First-principles data

With SevenNet-l3i5+D3(BJ) (machine-learned potential), we obtain for SrCd2Cl6 (C2/m, No. 12) (remark: without LO-TO splitting) a highest zone-center phonon of 250 cm-1.
With r²SCAN+D3(BJ), we obtain for 1T-VS2 (P-3m1, No. 164) (-1.5% (10-10) biaxial strain) a computed band gap of 0.00 eV.
When unstrained Ag (P63/mmc) is measured, the volume is 18.04 Å³/atom (diffraction). Calculations on 4H-Ag (P6_3/mmc, No. 194) (uniaxial strain ε = -2% along [0001]) with SCC-DFTB (tight binding) yield a volume of 19.2 Å³/atom.
Calculations on Hf4Fe3Co (P4/mmm, No. 123) with vdW-DF-cx yield a magnetic moment of 0.06 μB/atom.